Computed values

Task: estimate the mBJ result for BaPbZr2O6 in Cm, No. 8 (-2.25% biaxial strain in the (100) plane, other dimensions held).
Answer: electron effective mass 0.70 m₀

Task: estimate the DFT-r2SCAN result for W2NbCrN4 in P3m1, No. 156 (-1% biaxial strain in the (0001) plane).
Answer: out-of-plane strain ε_⊥ for the (0001) orientation 0.512 %

Q: What does DFT (LDA) give for Ga5AlSb6 in P3m1, No. 156 (remark: doubtful: the gap is so narrow that the bands may be crossed or inverted)?
A: The theoretical minimum direct energy gap is 0.031 eV.

Task: estimate the PET-MAD-S 1.6 (machine-learned potential) result for WReO6 in P4/mmm (at 5 GPa).
Answer: atomic volume 13.1 A^3/atom

Q: What does DFT-PBEsol give for SrLaFe2O6 in P4/mmm, No. 123 (spins ferromagnetic)?
A: The near-Fermi-level density of states (DOS, window half-width ≈ 0.2 eV) is 0.311 states/eV per atom, the spin polarisation of the electronic states near the Fermi level is -48.30 % and the largest local magnetic moment (spin contribution) is 2.675 μ_B.

Q: What does PET-OMAD-S+D3(BJ) (machine-learned potential) give for CaSn2ZnO4 in I4mm, No. 107 (-2% biaxial strain in the (001) plane)?
A: The strain-induced change in total energy is 6.055 meV atom⁻¹ and the average in-plane stress (tensile positive) is -2.982 GPa.

Task: estimate the DFT-PBE result for WMoSe2Te2 in Pm, No. 6 (+3.6% shear strain between [100] and [010]).
Answer: near-Fermi-level density of states (DOS, window half-width ≈ 0.4 eV) 0.306 states/eV per atom

Task: estimate the DFT-PBEsol result for nitratine (NaNO3) in R-3c, No. 167 (at 2 GPa).
Answer: electron effective mass 2.49 m₀

Q: What does DFT-PBEsol give for In2AlGaN4 in Cm, No. 8 (+1% biaxial strain in the (100) plane)?
A: The lattice parameter a is 12.21 Å, the lattice parameter b is 3.359 Å, the lattice constant c is 5.865 Å, the mass density is 5.996 g/cm^3, the average nearest-neighbor distance is 1.984 Å and the minimum distance from Ga to its nearest neighbors is 1.974 Å.

Q: What does PBE+D3(BJ) give for NaAuF4 in I4/mcm, No. 140 (+2% biaxial strain in the (110) plane) (remark: doubtful)?
A: The electron effective mass is 2.80 m₀.

Task: estimate the DFT-PBE result for ordered Si0.25Ge0.75O2 in C2, No. 5.
Answer: lattice parameter a 7.185 Å, lattice parameter b 7.177 Å, lattice constant c 7.190 Å, mass density 3.350 g/cm^3, average nearest-neighbor distance 1.708 Å and conventional-cell β 90.08 degrees

Q: What does MACE-MPA-0+D3(BJ) (machine-learned potential) give for α-MgCl2 in R-3m, No. 166 (+2.4% biaxial strain in the (0001) plane)?
A: The lowest zone-centre optic mode frequency (negative when imaginary) is 151.0 cm⁻¹.

Q: What does DFT-PBEsol give for Ba2RuSnO6 in P4/mmm?
A: The total magnetic moment per atom is 0.17 μB per atom.

Q: What does HSE06+D3(BJ) give for zinc-blende Sn0.5Ge0.5 (at 6 GPa)?
A: The theoretical band-gap energy is 0.79 eV.

Q: What does DFT-PBE give for Cr3PtN in Pm-3m, No. 221 (spins alternating (111) planes)?
A: The lattice parameter a is 3.860 Å, the mass density is 10.54 g/cm^3 and the average nearest-neighbor distance is 2.090 Å.
When Cr3PtN (Pm-3m) is measured, a = 3.879 Å (experimental column of Table 9.1).

Task: estimate the DFT-PBEsol result for a freestanding sheet of ZnI2 (remark: without LO-TO splitting).
Answer: maximum zone-center phonon frequency (no LO-TO splitting) 216 cm⁻¹

Q: What does DFT-PBEsol give for In5Te3S2 in I4/mmm (-1.5% uniaxial strain along [100])?
A: The near-Fermi-level density of states (DOS, window half-width ≈ 0.2 eV) is 0.398 states/eV per atom, the strain-induced change in total energy is 0.737 meV atom⁻¹ and the uniaxial stress (+ tensile, − compressive) is -0.574 GPa.

Task: estimate the MEAM (force field) result for MnFe4Co2 in Fmm2 (-0.8% biaxial strain in the (001) plane).
Answer: atomic volume 11.5 A^3/atom

Task: estimate the MACE-MPA-0 (machine-learned potential) result for ordered InP0.5Sb0.5 in P3m1, No. 156 (+0.5% biaxial strain in the (11-20) plane).
Answer: atomic volume 31.3 A^3/atom

Task: estimate the DFT-PBEsol result for NbN in P6_3mc, No. 186.
Answer: lattice parameter a 3.156 Å, lattice constant c 5.973 Å, mass density 6.892 g/cm^3 and average nearest-neighbor distance 1.971 Å
Experimentally, NbN (hexagonal) has a density of 8.4 g/cm³.

Task: estimate the PET-OMat-S (machine-learned potential) result for In2GaN3 in Pm, No. 6 (+2.4% uniaxial strain along [010]).
Answer: atomic volume 14.7 A^3/atom

Q: What does rVV10 give for ZrHf2SSe5 in P3m1 (+0.5% uniaxial strain along [0001])?
A: The lowest zone-centre optic mode frequency (negative when imaginary) is 17.68 cm⁻¹.

Q: What does r2SCAN+rVV10 give for Y2ScInN4 in C2/m (+1% biaxial strain in the (100) plane)?
A: The theoretical band-gap energy is 1.31 eV.

Task: estimate the DFT-r2SCAN result for Sr2InSbO6 in P4/mmm, No. 123.
Answer: theoretical band-gap energy 0.55 eV
As measured, Sr2InSbO6 (P21/c) has an optical gap of 4.0 eV (roughly, leaving aside a weak absorption at lower energies, at room temperature, by diffuse reflectance, on a powder).

Q: What does DFT-r2SCAN give for Ni2Ga3 in P-3m1, No. 164?
A: The heat of formation is -0.44 eV/atom.

Task: estimate the DFT-PBEsol result for ordered Ga0.5Al0.5N in P3m1, No. 156 (-2% biaxial strain in the (0001) plane).
Answer: orientationally averaged effective hole mass (harmonic average) 0.587 m₀, strain-induced change in total energy 12.90 meV atom⁻¹ and average in-plane stress (tensile positive) -9.606 GPa

Q: What does PBEsol+D3 give for zinc-blende AlP in F-43m (+0.8% uniaxial strain along [110])?
A: The strain-induced change in total energy is 0.497 meV atom⁻¹ and the uniaxial stress (+ tensile, − compressive) is 0.951 GPa.

Task: estimate the RPBE result for CdCoO2 in P4/mmm, No. 123 (remark: not the ground state).
Answer: total magnetic moment per atom 0.75 μB per atom

Q: What does GW (G0W0 from PBE) give for wurtzite ZnTe in P6_3mc, No. 186?
A: The theoretical minimum direct energy gap is 1.960 eV.
Experiment gives ZnTe (P63mc) a band gap of 2.3 eV (nanostructure, micro-photoluminescence of single nanowires at room temperature).

Q: What does PET-OMAD-S (machine-learned potential) give for Lu in P63/mmc?
A: The atomic volume is 27.0 A^3/atom.
In the lab, it shows a volume of 29.69 Å³/atom (diffraction).

Task: estimate the PET-OMAD-S (machine-learned potential) result for ordered Hg0.5Mg0.5S in Cm, No. 8.
Answer: lowest zone-centre optic mode frequency (negative when imaginary) 22.14 cm⁻¹

Q: What does DFT (LDA) give for ordered Mg0.5Zn0.5O in P3m1, No. 156 (P3m1 order with 38% unlike pairs)?
A: The theoretical band-gap energy is 1.47 eV.
In experiments on Mg0.5Zn0.5O (alloy, P63mc), the band gap is 4.5 eV (film).